According to MACE-MPA-0+D3(BJ) (machine-learned potential), kesterite Cu2ZnSnS4 (-2.4% uniaxial strain along [110]) has a V/N of 19.4 A^3/atom. Experiment gives unstrained Cu2ZnSnS4 (I-4) a volume of 20.02 Å³/atom (293 K, diffraction).

At the DFT (LDA) level, tetragonal intermetallic Zr2MnZn (P4/mmm) shows a V/N of 16.2 A^3/atom.

At the LAK level, rhombohedral strontium titanium oxide (SrTiO3) (R-3c) shows a V/N of 12.3 A^3/atom. Experimentally, SrTiO3 (Pm-3m) has a volume of 11.85 Å³/atom (diffraction).

According to PET-OMAD-S (machine-learned potential), cubic SnSTe (F-43m) has a V/N of 27.5 A^3/atom.

According to DFT (r2SCAN), cubic intermetallic MgZrRhIn (F-43m) has a V/N of 18.0 A^3/atom.

According to hybrid DFT (HSE06), rhombohedral intermetallic TaTiCo3Cu (R3m) (+0.8% uniaxial strain along [0001]) has a V/N of 12.4 A^3/atom.

At the DFT (r2SCAN) level, tetragonal intermetallic RuIr8 (I4/mmm) (+3% uniaxial strain along [100]) shows a V/N of 14.4 A^3/atom.

At the DFT-PBEsol level, Cs2PtF6 (P-3m1) shows a V/N of 18.4 A^3/atom.

According to PET-OMAD-S (machine-learned potential), monoclinic ordered Hf0.5Zr0.5Ag4 (C2/m) has a V/N of 17.5 A^3/atom.

At the DFT-PBEsol level, tetragonal vanadium iron cobalt silicide (VFeCoSi) (P4_222) shows a V/N of 10.9 A^3/atom.

At the DFT-PBEsol level, rhombohedral Ge3AsO4F3 (R3) shows a V/N of 17.3 A^3/atom.

According to EAM (force field), orthorhombic ordered W0.5Mo0.5Pt (Cmmm) has a V/N of 16.2 A^3/atom.

At the DFT (r2SCAN) level, orthorhombic intermetallic PtIr5Al6 (Cmmm) shows a V/N of 13.6 A^3/atom.

According to DFT-PBEsol, rhombohedral intermetallic Ta7Cu6 (R-3m) (+0.5% biaxial strain in the (0001) plane) has a V/N of 14.8 A^3/atom.

At the MS0 level, trigonal Cd5HgS5Te (P3m1) (at 2 GPa) shows a V/N of 26.2 A^3/atom.

According to LDA+U, tetragonal Ag2MnSiS4 (I-42m) (spins parallel) has a V/N of 20.3 A^3/atom.

According to DFT-PBEsol, TaP (Cmcm) (+2% biaxial strain in the (001) plane) has a V/N of 15.4 A^3/atom.

At the DFT-PBEsol level, Mg4SiGe3P2As6 (P1) (-0.75% uniaxial strain along [001]) shows a V/N of 23.5 A^3/atom.

According to GFN1-xTB (tight binding), SiGe (Pnnm) has a V/N of 23.2 A^3/atom.

At the rev-vdW-DF2 level, trigonal ordered SnS1.2Te0.8 (P3m1) (+1.6% biaxial strain in the (0001) plane) shows a V/N of 26.5 A^3/atom.

At the hybrid DFT (HSE06) level, tetragonal intermetallic FeRh3Ni3 (I4mm) (remark: doubtful: the cell isn't fully relaxed) shows a V/N of 12.8 A^3/atom.

At the DFT-PBEsol level, trigonal uranium bismuth oxide (UBi2O6) (P-3m1) shows a V/N of 13.7 A^3/atom.

According to DFT (r2SCAN), orthorhombic CdZn2STe2 (C222) (-2% biaxial strain in the (001) plane) has a V/N of 24.1 A^3/atom.

According to DFT-PBEsol, monoclinic ordered Hf0.5Ti0.5ZrPtSi3 (Cm) has a V/N of 16.0 A^3/atom.